DFT results

ordered Al0.5Ga0.5N [P3m1], -2.4% strain applied along the [0001] axis / PBEsol / lowest optical-branch frequency at the BZ center (negative for an imaginary mode) 184.3 cm-1 / relative permittivity ε_r (electronic contribution, averaged over directions) 5.081 / isotropically averaged refractive index n(λ → ∞) 2.254 / birefringence (n_e − n_o) 0.021 [measured: Al0.5Ga0.5N (alloy, P63mc): electronic permittivity = 4.4 (film, in the basal plane, infrared ellipsometry)]
Au4Ga3Bi3 [P3m1], +0.5% isotropic strain within the (0001) plane / MACE-MPA-0 (machine-learned potential) / strain energy per atom 0.153 meV per atom / average in-plane stress (tensile positive) 0.212 GPa
Co3Cu3Sn2 [Pmmm] / PET-OMat-S (machine-learned potential) / K_0 130 GPa
CrNi2 [Fmmm] / LDA / average DOS within approximately ±0.4 eV of the Fermi level 1.138 states/eV per atom / highest spin moment of any atom 0.547 μB
SrReF6 [R-3] / PBEsol / magnetic moment per atom 0.38 μ_B/atom
CoAu2SnIn [P3m1], ↑↓↑↓ spin stacking of (0001) planes / PBEsol / volumetric mass density 12.19 g/cm^3 / mean NN distance 2.658 angstrom
Sr2MnO3 [C2/c], -2% biaxial strain in the (001) plane / PBEsol (remark: not the ground state) / highest spin moment of any atom 4.079 μB / strain energy per atom 5.986 meV per atom / average in-plane stress (tensile positive) -3.049 GPa
RuCo2IrRh2Al6 [Fmm2] / PBEsol / average DOS within approximately ±0.4 eV of the Fermi level 0.240 states/eV per atom / G_VRH 128.4 GPa / modulus of elasticity (Hill average) 320.9 GPa / maximum zone-centre vibrational frequency of the computational cell 443.0 cm-1 / relative energy taking the Pmm2 atomic ordering with 33% unlike-species pairs as zero -6.100 meV per atom / polycrystalline Poisson's ratio ν (Hill average) 0.249
Sc8C4S2TeSe [Imm2] / HSE06 (remark: doubtful: it includes the strain energy of another functional's geometry) / formation energy from the elements -1.36 eV per atom
Sr2ZrTiO6 [P2_1/c] / rigid-ion Morse (force field) / lowest optical-branch frequency at the BZ center (negative for an imaginary mode) 35.40 cm-1
In4SiO8 [C2/m] / r2SCAN / volumetric mass density 6.039 g/cm^3 / mean NN distance 1.965 angstrom / a 13.24 angstrom / unit-cell parameter b 3.191 angstrom / lattice constant c 10.10 angstrom / interaxial angle β in the conventional cell 127.5 degrees
Fe3Ni5 [P4/mmm] / PET-OMat-S (machine-learned potential) / elastic tensor component C44 121.2 GPa / polycrystalline Poisson's ratio ν (Hill average) 0.285 / polycrystalline longitudinal elastic wave velocity v_l 5.668 km s⁻¹ / polycrystalline transverse sound velocity 3.110 km s⁻¹ / Debye temperature Θ_D from the average sound velocity 463.1 K
Sn2PtS6 [C2/m], -1.5% biaxial strain in the (001) plane / rev-vdW-DF2 / strain energy per atom 2.925 meV per atom / average in-plane stress (tensile positive) -1.352 GPa
MgSc3Se [Cmmm] / MACE-MPA-0 (machine-learned potential) / G_VRH 20.82 GPa / modulus of elasticity (Hill average) 55.90 GPa / polycrystalline Poisson's ratio ν (Hill average) 0.342 / polycrystalline longitudinal elastic wave velocity v_l 5.205 km s⁻¹ / polycrystalline transverse sound velocity 2.548 km s⁻¹ / Debye temperature Θ_D from the average sound velocity 292.7 K
Zr3AlN [Cmcm], +3% strain applied along the [001] axis / LDA / average DOS within approximately ±0.2 eV of the Fermi level 0.642 states/eV per atom
Mg2CdZnTe4 [I-42m], +2% isotropic strain within the (001) plane / PET-MAD-S 1.6+D3(BJ) (machine-learned potential) / strain energy per atom 3.034 meV per atom / average in-plane stress (tensile positive) 0.750 GPa
CdZn4SeTe4 [Imm2] / r2SCAN / atomic volume 28.6 Å^3/atom
Mg4RuAg3 [P4/mmm] / PET-OMat-S (machine-learned potential) / elastic tensor component C44 47.48 GPa / polycrystalline Poisson's ratio ν (Hill average) 0.312
Pd9Pb2Ge [P-3m1], at the lattice parameters of Pd9SnPb2 / LDA / calculated band gap 0.00 eV
Ba2Sr2SiGeS8 [Pm] / PBEsol / harmonic average of the effective mass of holes over crystal directions 0.610 mₑ
Nb2MoO8 [Cmm2], biaxially strained by +3% in the (001) plane, cell otherwise fixed / MGGAC (remark: doubtful) / electron band mass 2.48 mₑ
InCoGaF6 [C2] / AM05 / highest spin moment of any atom 2.631 μB
CrCo3 [Pm-3m] / RPA@PBEsol (remark: doubtful: it includes the strain energy of another functional's geometry) / formation energy from the elements 0.15 eV per atom
BiSb3S3 [R-3m], +2% isotropic strain within the (0001) plane / HSE06+D3(BJ) / calculated band gap 0.00 eV
CrRuCo4Al2 [R-3m] / PBEsol / magnetic moment per atom 0.92 μ_B/atom
hafnium silicon selenide [P4/nmm], +2% isotropic strain within the (100) plane / LDA (remark: doubtful) / strain energy per atom 9.335 meV per atom
HfZrCN [P4mm] / optB86b-vdW / reflectivity R(λ = 589 nm) 33.26 % / refractive index at 589 nm 1.712 / optical constant k at λ = 589 nm 1.705 / refractive index at 193 nm 2.223 / optical constant k at λ = 193 nm 1.887
Ti6Mo7 [R-3m] / MACE-MPA-0 (machine-learned potential) / K_0 161 GPa
WAu5 [P-62m], +1.2% biaxial strain in the (0001) plane / PBEsol / atomic volume 17.1 Å^3/atom
InMnVCl6 [P312] / r2SCAN / average DOS within approximately ±0.2 eV of the Fermi level 0.392 states/eV per atom / spin polarisation of the electronic states near the Fermi level 98.28 % / highest spin moment of any atom 4.476 μB
Mn5Ru [P-62m] / LDA / average DOS within approximately ±0.2 eV of the Fermi level 1.242 states/eV per atom
Hg2Ge2PAs3 [P1], C2 order with 50% unlike pairs / r2SCAN / atomic volume 24.6 Å^3/atom